Simulation summary

Within r2SCAN, a sheet of PbBr2 is found to have a m_e* of 0.35 mₑ. Al2BN3 (P6_3mc, no. 186) was studied in PBEsol, where its calculated minimum direct energy gap equals 4.527 eV. Within PBE, ordered Hf0.25Ti0.75Si (Pm, no. 6) (ε_biax = -1.5% in the (001) plane) is found to have a lattice parameter a of 5.003 Å, a length of lattice vector b of 3.625 Å, a c-axis lattice parameter of 6.735 Å, a crystallographic density D_x of 5.906 g/cc, a mean nearest-neighbour (NN) spacing of 2.489 Å and a minimum distance from Si to its nearest neighbors of 2.388 Å. cesium lithium oxide (CsLiO) (Cmcm, no. 63) was studied in PBEsol (remark: doubtful), where its lattice parameter a equals 5.309 Å, its length of lattice vector b equals 10.79 Å and its c-axis lattice parameter equals 5.300 Å. Within PBE, elemental ruthenium (Ru) (ε_biax = -1% in the (0001) plane) is found to have an electronic density of states near the Fermi level (within about 0.2 eV) of 0.762 states/eV per atom and an average band velocity magnitude at E_F of 7.164 10⁵ m/s. the Nd-Y-Co-Pb compound Nd2YCo6Pb3 (P6_3/mmc, no. 194) was studied in PBE, where its formation energy per atom equals 0.09 eV per atom. CoTi (Pm-3m) was studied in AM05 (remark: doubtful), where its magnetic moment equals 0.00 μ_B/atom. LiGaHf2O6 (Pmm2) was studied in LAK, where its calculated minimum direct energy gap equals 2.473 eV. germanium(II) fluoride (GeF2) (Fm-3m, no. 225) was studied in MACE-MPA-0 (machine-learned potential), where its mean atomic volume equals 14.1 Å³/atom. In the lab, GeF2 (P212121) shows a volume of 16.73 Å³/atom (diffraction). MoFe2Al (I4/mmm) (+0.75% biaxial strain in the (001) plane) was studied in LDA, where its electronic density of states near the Fermi level (within about 0.4 eV) equals 0.823 states/eV per atom and its maximum site-projected spin moment equals 0.786 μB. Hg7ZnSe3Te5 (R3m, no. 160) ((0001) biaxial strain, ε_∥ = +2.25%, ε_⊥ = 0) was studied in PBEsol, where its mean nearest-neighbour (NN) spacing equals 2.736 Å, its minimum distance from Zn to its nearest neighbors equals 2.656 Å and its longest Zn bond length in the first coordination shell equals 2.747 Å. manganous bromide (MnBr2) (P-3m1, no. 164) was studied in rev-vdW-DF2 (remark: not the ground state), where its Hill shear modulus equals 11.28 GPa, its Young's modulus (Voigt–Reuss–Hill average) equals 28.84 GPa, its C11 equals 56.75 GPa, its C12 equals 18.81 GPa, its C13 equals 9.39 GPa and its C33 equals 25.48 GPa. Within PBE, manganese ditelluride (MnTe2) (Pa-3, no. 205) (fixed RuTe2 cell) is found to have a magnetic moment of 0.90 μ_B/atom. Sn2Si4C5Ge (Pm, no. 6) was studied in r2SCAN (remark: doubtful: it includes the strain energy of another functional's geometry), where its formation energy per atom equals 0.24 eV per atom. dicalcium nitride hydride (Ca2NH) (P-3m1, no. 164) was studied in PBEsol, where its mean atomic volume equals 15.9 Å³/atom. As measured, Ca2NH (Fd-3m) has a volume of 16.28 Å³/atom (293 K, diffraction). GeSi2N4 (Cc, no. 9) (ε_biax = +2% in the (001) plane) was studied in HSE06@PBE, where its calculated energy gap equals 4.40 eV. Within MACE-MPA-0 (machine-learned potential), ordered W0.5Mo0.5Ru3 (P-6m2, no. 187) is found to have a Hill shear modulus of 161.8 GPa, a Young's modulus (Voigt–Reuss–Hill average) of 416.0 GPa, a C11 of 539.2 GPa, a C12 of 186.0 GPa, a C13 of 212.0 GPa and a C33 of 620.1 GPa. Within PBE, Pb2HfTiO6 (Amm2) (remark: doubtful) is found to have a length of lattice vector b of 8.043 Å and an average of the 5 shortest interatomic distances from the Hf site of 2.053 Å. HfZrGe2O8 (I-4, no. 82) (ε_biax = +2% in the (100) plane) was studied in PBE, where its mean atomic volume equals 10.9 Å³/atom. the Nb-Cd compound NbCd3 (Pm-3m, no. 221) was studied in LDA (VWN), where its electronic density of states near the Fermi level (within about 0.2 eV) equals 0.411 states/eV per atom and its average band velocity magnitude at E_F equals 4.867 10⁵ m/s. vanadium niobium oxide (VNbO4) (P-42_1m, no. 113) was studied in LAK, where its magnetic moment equals 0.33 μ_B/atom. Within PBE, NaSb3O9 (P6/mmm, no. 191) (ε_biax = +2% in the (0001) plane) is found to have a mean atomic volume of 15.5 Å³/atom. InSb3S6 (R3m, no. 160) was studied in LDA (remark: doubtful: the gap is so narrow that the bands may be inverted), where its m_e* equals 0.33 mₑ. yttrium scandium indium nitride (YSc2InN4) (R3m, no. 160) was studied in MACE-MPA-0+D3(BJ) (machine-learned potential), where its min. optical phonon freq. at Γ (imag. as negative) equals 93.72 cm-1. YIn2AlN4 (I4/mmm) (at 4 GPa) was studied in PBE, where its mean atomic volume equals 12.2 Å³/atom. Within LDA, wolfram (W) is found to have a mean atomic volume of 15.5 Å³/atom. When W (Im-3m) is measured, the volume is 15.85 Å³/atom (298 K, diffraction). Within SevenNet-0+D3(BJ) (machine-learned potential), Ba2SrZr2Nb2O12 (R-3m, no. 166) is found to have a formation energy per atom of -3.07 eV per atom. BiF3 (Fm-3m) (started as Fm-3m) was studied in PBEsol, where its ΔE relative to Pnma equals 223.7 meV atom⁻¹. YAl2GaN4 (Cmmm) (+1.5% biaxial strain in the (010) plane) was studied in PET-OMAD-S (machine-learned potential), where its mean atomic volume equals 10.4 Å³/atom. Within r2SCAN, ZrGe2O6 (C222, no. 21) is found to have a mean atomic volume of 19.4 Å³/atom. ordered Ru2Ge0.5Si0.5 (P-6m2, no. 187) (pressure: 6 GPa) was studied in PBE, where its mean atomic volume equals 13.6 Å³/atom. silicon(IV) oxide (SiO2) (P3_121, no. 152) (ε_biax = +3.6% in the (0001) plane) was studied in PBE+D3, where its mean atomic volume equals 13.3 Å³/atom. As measured, unstrained SiO2 (P3121) has a volume of 12.58 Å³/atom (diffraction).